Task: estimate the PBEsol on HSE06 bands + spin-orbit coupling result for trigonal GaAl$_2$BP$_4$ (space group P3m1).
Answer: 300 K ab-plane hole mobility μ$_h$ 187.8 cm2/V·s, hole mobility μ$_h$ along [001] at room temperature 44.77 cm2/V·s, average hole drift mobility in the plane of strain at room temperature 187.8 cm2/V·s and mobility of holes along the normal to the strained plane at room temperature 44.77 cm2/V·s

Experiment gives AlN (P63mc) a hole mobility of 14 cm²/(V s) (wurtzite, highest value) and a hole mobility of 14 cm²/(V s) (298 K).
Task: estimate the PBEsol on HSE06 bands + spin-orbit coupling result for wurtzite AlN (space group P63mc).
Answer: 300 K ab-plane hole mobility μ$_h$ 27.81 cm2/V·s, hole mobility μ$_h$ along [001] at room temperature 163.8 cm2/V·s, average hole drift mobility in the plane of strain at room temperature 95.78 cm2/V·s and mobility of holes along the normal to the strained plane at room temperature 27.81 cm2/V·s

Q: What does PBEsol on HSE06 bands + spin-orbit coupling give for trigonal WSTe (space group P-3m1)?
A: The 300 K ab-plane hole mobility μ$_h$ is 186.8 cm2/V·s, the hole mobility μ$_h$ along [001] at room temperature is 5.918 cm2/V·s, the average hole drift mobility in the plane of strain at room temperature is 186.8 cm2/V·s and the mobility of holes along the normal to the strained plane at room temperature is 5.918 cm2/V·s.

Measurements on In0.5Al0.5Sb (alloy, F-43m) find a hole mobility of 80 cm²/(V s) (298 K). Measurements on In0.5Al0.5Sb (alloy, F-43m) find a hole mobility of 80 cm²/(V s) (298 K, p-type).
Q: What does PBEsol on HSE06 bands + spin-orbit coupling give for trigonal ordered In$_{0.5}$Al$_{0.5}$Sb (space group P3m1)?
A: The 300 K ab-plane hole mobility μ$_h$ is 1647 cm2/V·s, the hole mobility μ$_h$ along [001] at room temperature is 394.4 cm2/V·s, the average hole drift mobility in the plane of strain at room temperature is 1020 cm2/V·s and the mobility of holes along the normal to the strained plane at room temperature is 1647 cm2/V·s.

Experimentally, GaS (P63/mmc) has a hole mobility of 80 cm²/(V s) and a hole mobility of 80 cm²/(V s) (295 K).
Q: What does PBEsol on HSE06 bands + spin-orbit coupling give for GaS (space group R-3m) (remark: doubtful)?
A: The 300 K ab-plane hole mobility μ$_h$ is 20.72 cm2/V·s, the hole mobility μ$_h$ along [001] at room temperature is 161.8 cm2/V·s, the μ$_p$ (∥ stress, 300 K) is 20.72 cm2/V·s and the average hole mobility perpendicular to the stress at room temperature is 91.28 cm2/V·s.

Task: estimate the PBEsol on HSE06 bands + spin-orbit coupling result for 2H-MoTe$_2$.
Answer: 300 K ab-plane hole mobility μ$_h$ 129.4 cm2/V·s, hole mobility μ$_h$ along [001] at room temperature 62.84 cm2/V·s, μ$_p$ (∥ stress, 300 K) 129.4 cm2/V·s and average hole mobility perpendicular to the stress at room temperature 96.11 cm2/V·s

Task: estimate the PBEsol on HSE06 bands + spin-orbit coupling result for tetragonal ordered In$_{0.25}$Ga$_{0.5}$Al$_{0.25}$P (space group P-42m).
Answer: 300 K ab-plane hole mobility μ$_h$ 156.6 cm2/V·s, hole mobility μ$_h$ along [001] at room temperature 183.0 cm2/V·s, average hole drift mobility in the plane of strain at room temperature 156.6 cm2/V·s and mobility of holes along the normal to the strained plane at room temperature 183.0 cm2/V·s